{"formula": "Fe3Rh3AsP2", "sg": "Pm, monoclinic", "xc": "MACE-MPA-0 (machine-learned potential)", "Voigt–Reuss–Hill shear modulus [GPa]": 61.34, "Young's modulus E in the Hill approximation [GPa]": 165.9}
{"formula": "LiAg4Sb2", "sg": "R-3m, rhombohedral", "xc": "PET-MAD-S 1.6 (machine-learned potential)", "Voigt–Reuss–Hill shear modulus [GPa]": 8.30, "Young's modulus E in the Hill approximation [GPa]": 23.46, "elastic modulus C11 [GPa]": 92.24, "elastic modulus C12 [GPa]": 55.74, "elastic modulus C13 [GPa]": 23.41, "elastic modulus C33 [GPa]": 51.72}
{"formula": "L12 NbZn3", "xc": "MACE-MPA-0 (machine-learned potential)", "Voigt–Reuss–Hill shear modulus [GPa]": 88.22, "Young's modulus E in the Hill approximation [GPa]": 225.3, "elastic modulus C11 [GPa]": 245.8, "elastic modulus C12 [GPa]": 129.6, "elastic modulus C44 [GPa]": 116.7, "polycrystalline Poisson's ratio ν (Hill average)": 0.277}
{"formula": "LuScSi2O7", "sg": "C2, monoclinic", "xc": "SevenNet-0+D3(BJ) (machine-learned potential)", "Voigt–Reuss–Hill shear modulus [GPa]": 64.79, "Young's modulus E in the Hill approximation [GPa]": 169.8, "polycrystalline Poisson's ratio ν (Hill average)": 0.311, "isotropic aggregate V_P [km/s]": 6.956, "S-wave velocity of the polycrystalline material [km/s]": 3.646, "Debye characteristic temperature from elastic data [K]": 530.0}
{"formula": "Ba2PbHfO6", "sg": "P4/mmm, tetragonal", "xc": "MACE-MPA-0 (machine-learned potential)", "Voigt–Reuss–Hill shear modulus [GPa]": 73.10, "Young's modulus E in the Hill approximation [GPa]": 185.1, "elastic modulus C11 [GPa]": 228.7, "elastic modulus C12 [GPa]": 89.54, "elastic modulus C13 [GPa]": 75.45, "elastic modulus C33 [GPa]": 249.3}
{"formula": "TiMoAl2", "sg": "Pmmm", "xc": "MACE-MPA-0 (machine-learned potential)", "Voigt–Reuss–Hill shear modulus [GPa]": 50.91, "Young's modulus E in the Hill approximation [GPa]": 139.3, "polycrystalline Poisson's ratio ν (Hill average)": 0.368, "isotropic aggregate V_P [km/s]": 6.783, "S-wave velocity of the polycrystalline material [km/s]": 3.100, "Debye characteristic temperature from elastic data [K]": 417.2}
{"formula": "fcc Au", "measured": "shear modulus 29 GPa, Young's modulus 79 GPa (fcc), C11 196 GPa (single crystal), C12 169.7 GPa (single crystal, 0 K), C44 42 GPa (cubic, single crystal, 296.5 K), Poisson's ratio 0.42 (fcc)", "xc": "PET-OMAD-S (machine-learned potential)", "Voigt–Reuss–Hill shear modulus [GPa]": 17.57, "Young's modulus E in the Hill approximation [GPa]": 50.86, "elastic modulus C11 [GPa]": 176.6, "elastic modulus C12 [GPa]": 152.9, "elastic modulus C44 [GPa]": 22.93, "polycrystalline Poisson's ratio ν (Hill average)": 0.447}
{"formula": "Ga2AlSbN2As2", "sg": "P3m1, trigonal", "xc": "MACE-MPA-0 (machine-learned potential)", "Voigt–Reuss–Hill shear modulus [GPa]": 18.77, "Young's modulus E in the Hill approximation [GPa]": 51.06, "elastic modulus C11 [GPa]": 87.76, "elastic modulus C12 [GPa]": 50.14, "elastic modulus C13 [GPa]": 41.07, "elastic modulus C33 [GPa]": 108.3}
{"formula": "GeZrO3", "sg": "Pm-3m", "xc": "RPBE", "Voigt–Reuss–Hill shear modulus [GPa]": 70.44, "Young's modulus E in the Hill approximation [GPa]": 183.8, "elastic modulus C11 [GPa]": 297.0, "elastic modulus C12 [GPa]": 86.77, "elastic modulus C44 [GPa]": 53.61}
{"formula": "CdSe", "sg": "P63/mmc", "measured": "CdSe (P63mc): shear modulus 15.3 GPa, Young's modulus 42 GPa, Poisson's ratio 0.38 (polycrystal, 295 K, from pulse-echo speeds of sound), longitudinal speed of sound 3.68 km/s (polycrystal, 295 K, ultrasonic pulse-echo), transverse speed of sound 1.622 km/s (polycrystal, 295 K, ultrasonic pulse-echo)", "xc": "PBE+D3(BJ)", "Voigt–Reuss–Hill shear modulus [GPa]": 13.94, "Young's modulus E in the Hill approximation [GPa]": 39.13, "ΔE relative to the B1 phase [meV atom⁻¹]": 34.25, "polycrystalline Poisson's ratio ν (Hill average)": 0.404, "isotropic aggregate V_P [km/s]": 3.527, "S-wave velocity of the polycrystalline material [km/s]": 1.417}
{"formula": "Pb5C2Ge3", "sg": "I-4m2, tetragonal", "xc": "PET-OMAD-S (machine-learned potential)", "Voigt–Reuss–Hill shear modulus [GPa]": 18.62, "Young's modulus E in the Hill approximation [GPa]": 49.99, "elastic modulus C11 [GPa]": 80.33, "elastic modulus C12 [GPa]": 34.51, "elastic modulus C13 [GPa]": 44.37, "elastic modulus C33 [GPa]": 68.94}
{"formula": "ZrSe2", "sg": "P-3m1, trigonal", "case": "at a pressure of 3 GPa", "xc": "GFN1-xTB (tight binding)", "remark": "doubtful: it relaxed to a cell whose proportions differ from the given one's by over 8%", "Voigt–Reuss–Hill shear modulus [GPa]": 21.16, "Young's modulus E in the Hill approximation [GPa]": 56.55, "elastic modulus C11 [GPa]": 104.7, "elastic modulus C12 [GPa]": 36.15, "elastic modulus C13 [GPa]": 37.48, "elastic modulus C33 [GPa]": 87.12}
{"formula": "AgCoAl", "sg": "R3m, rhombohedral", "xc": "EAM (force field)", "remark": "doubtful: it relaxed to a cell whose proportions differ from the given one's by over 8%", "Voigt–Reuss–Hill shear modulus [GPa]": 41.74, "Young's modulus E in the Hill approximation [GPa]": 112.8, "elastic modulus C11 [GPa]": 198.5, "elastic modulus C12 [GPa]": 110.3, "elastic modulus C13 [GPa]": 86.29, "elastic modulus C33 [GPa]": 178.2}
{"formula": "In4SbAs2P", "sg": "P-42m, tetragonal", "xc": "PBE", "remark": "doubtful", "Voigt–Reuss–Hill shear modulus [GPa]": 21.76, "Young's modulus E in the Hill approximation [GPa]": 56.58, "elastic modulus C11 [GPa]": 68.39, "elastic modulus C12 [GPa]": 36.23, "elastic modulus C13 [GPa]": 36.93, "elastic modulus C33 [GPa]": 67.14}
{"formula": "Sr3PbF8", "sg": "Cmmm, orthorhombic", "xc": "PET-MAD-S 1.6 (machine-learned potential)", "Voigt–Reuss–Hill shear modulus [GPa]": 33.25, "Young's modulus E in the Hill approximation [GPa]": 86.79, "polycrystalline Poisson's ratio ν (Hill average)": 0.305, "isotropic aggregate V_P [km/s]": 4.767, "S-wave velocity of the polycrystalline material [km/s]": 2.524, "Debye characteristic temperature from elastic data [K]": 330.0}
{"formula": "Mn3Co2NiGe6", "sg": "Cmmm", "xc": "PET-OMat-S (machine-learned potential)", "Voigt–Reuss–Hill shear modulus [GPa]": 82.04, "Young's modulus E in the Hill approximation [GPa]": 207.2, "polycrystalline Poisson's ratio ν (Hill average)": 0.263, "isotropic aggregate V_P [km/s]": 5.869, "S-wave velocity of the polycrystalline material [km/s]": 3.328, "Debye characteristic temperature from elastic data [K]": 451.6}
{"formula": "Zn4S3Se", "sg": "P3m1, trigonal", "xc": "PET-MAD-S 1.6 (machine-learned potential)", "Voigt–Reuss–Hill shear modulus [GPa]": 32.63, "Young's modulus E in the Hill approximation [GPa]": 84.93, "elastic modulus C11 [GPa]": 117.5, "elastic modulus C12 [GPa]": 53.39, "elastic modulus C13 [GPa]": 41.03, "elastic modulus C33 [GPa]": 135.8}
{"formula": "scacchite (MnCl2)", "sg": "R-3m", "xc": "rVV10", "remark": "not the ground state", "Voigt–Reuss–Hill shear modulus [GPa]": 12.01, "Young's modulus E in the Hill approximation [GPa]": 31.23, "elastic modulus C11 [GPa]": 65.06, "elastic modulus C12 [GPa]": 23.30, "elastic modulus C13 [GPa]": 12.53, "elastic modulus C33 [GPa]": 29.79}
{"formula": "GaAlAs2", "sg": "P3m1", "xc": "LDA", "Voigt–Reuss–Hill shear modulus [GPa]": 43.14, "Young's modulus E in the Hill approximation [GPa]": 108.3, "elastic modulus C11 [GPa]": 137.6, "elastic modulus C12 [GPa]": 48.72, "elastic modulus C13 [GPa]": 33.41}
{"formula": "Ba2CaMoO6", "sg": "I4/m, tetragonal", "xc": "PET-OMAD-S (machine-learned potential)", "Voigt–Reuss–Hill shear modulus [GPa]": 51.13, "Young's modulus E in the Hill approximation [GPa]": 133.8, "elastic modulus C11 [GPa]": 189.7, "elastic modulus C12 [GPa]": 80.01, "elastic modulus C13 [GPa]": 71.78, "elastic modulus C33 [GPa]": 221.8}
{"formula": "Li2AgF3", "sg": "P63/mcm, hexagonal", "xc": "PET-MAD-S 1.6 (machine-learned potential)", "Voigt–Reuss–Hill shear modulus [GPa]": 17.94, "Young's modulus E in the Hill approximation [GPa]": 49.28, "energy per atom referenced to the P-3m1 structure [meV atom⁻¹]": 68.37, "polycrystalline Poisson's ratio ν (Hill average)": 0.374}
{"formula": "BiRuO3", "sg": "R3c, rhombohedral", "xc": "PET-OMat-S (machine-learned potential)", "Voigt–Reuss–Hill shear modulus [GPa]": 54.11, "Young's modulus E in the Hill approximation [GPa]": 144.3, "elastic modulus C11 [GPa]": 267.3, "elastic modulus C12 [GPa]": 173.0, "elastic modulus C13 [GPa]": 102.9, "elastic modulus C33 [GPa]": 137.9}
{"formula": "MgZnO2", "sg": "P3m1, trigonal", "xc": "MACE-MPA-0 (machine-learned potential)", "Voigt–Reuss–Hill shear modulus [GPa]": 43.37, "Young's modulus E in the Hill approximation [GPa]": 116.7, "energy per atom referenced to the Pmn21 structure [meV atom⁻¹]": -3.26}
{"formula": "ZrMoNi6", "sg": "Pmm2, orthorhombic", "xc": "SevenNet-l3i5 (machine-learned potential)", "Voigt–Reuss–Hill shear modulus [GPa]": 42.42, "Young's modulus E in the Hill approximation [GPa]": 118.3}